Formula & Space group & Case & Theory & Remark & Atomic volume [Å^3/atom] & experimental value \\
\hline
AlGaP2 & P-4m2 & 4 + 4 superlattice & GGA-PBEsol & - & 20.3 & - \\
AlInB2N4 & P3m1 & 3 + 3 superlattice & GGA-PBEsol & - & 9.2 & - \\
PbGePAs & Cm & - & revPBE+D3(BJ) & doubtful & 20.8 & - \\
hcp Ni & - & - & GGA-PBEsol & - & 10.4 & Ni (Fm-3m): volume 10.94 Å³/atom (293 K, diffraction) \\